{"formula": "Mn5(SO4)6", "sg": "P-1", "xc": "r²SCAN", "net magnetic moment μ [μB/atom]": 0.4}
{"formula": "CsCaFeTe3", "sg": "Cmcm", "xc": "r2SCAN+rVV10", "formation energy per atom [eV/atom]": -1.0}
{"formula": "AgBaF6", "sg": "C2/m, monoclinic", "xc": "r²SCAN", "calculated density [g/cm^3]": 5.00, "decomposition energy ΔEd (compound minus competing phases) [meV per atom]": -43, "atomisation energy per atom [eV/atom]": 3.53}
{"formula": "Cs2NiO3", "sg": "C2/c, monoclinic", "xc": "r²SCAN", "mean atomic volume [Å³/atom]": 25}
{"formula": "W2Ni3B", "sg": "P63/mmc, hexagonal", "case": "no spin", "xc": "r²SCAN", "G [GPa]": 117, "elastic modulus (E) [GPa]": 311}
{"formula": "Tl2PbCr2O8", "sg": "R-3m, rhombohedral", "xc": "r2SCAN+rVV10", "G [GPa]": 12, "elastic modulus (E) [GPa]": 34}
{"formula": "Hf(TeO3)2", "sg": "P-3, trigonal", "xc": "GGA-PBE", "formation energy per atom [eV/atom]": -1.8}
{"formula": "Sr3FeO4Cl", "sg": "P4/nmm, tetragonal", "xc": "r²SCAN", "calculated density [g/cm^3]": 4.73, "decomposition energy ΔEd (compound minus competing phases) [meV per atom]": 21, "atomisation energy per atom [eV/atom]": 5.21}
{"formula": "CsPF6", "sg": "R-3m, rhombohedral", "experiment": "CsPF6 (Fm-3m): formation enthalpy -3.082 eV/atom (298 K)", "xc": "r2SCAN+rVV10", "formation energy per atom [eV/atom]": -3.1}
{"formula": "Ba3Er4O9", "sg": "R32, rhombohedral", "experiment": "Ba3Er4O9 (R3): volume 16.76 Å³/atom (diffraction)", "xc": "r²SCAN", "mean atomic volume [Å³/atom]": 17}
{"formula": "Pd5In3", "sg": "Pbam, orthorhombic", "xc": "GGA-PBE", "formation energy per atom [eV/atom]": -0.5}
{"formula": "Li10Ca2O7", "sg": "P-3m1, trigonal", "xc": "PBEsol, at 300 K with vibrations", "vibrationally corrected PBEsol equilibrium volume at 300 K [Å³/atom]": 9.50}